Calculated properties

Co4Pd (Cmcm); MEAM (force field); shear modulus (Hill average) 100.7 GPa; Young's modulus (Hill average) 264.0 GPa
tetragonal GaMn (P4/mmm), on the lattice of TiGa; DFT (PBEsol) (remark: without LO-TO splitting); highest zone-center phonon 181 cm⁻¹
orthorhombic F₃LiZn (Pnma); DFT (r2SCAN); volume 10 Å³ per atom
Rh; DFT (r2SCAN); volume 14 Å³ per atom; vs expt.: volume = 13.75 Å³/atom (diffraction)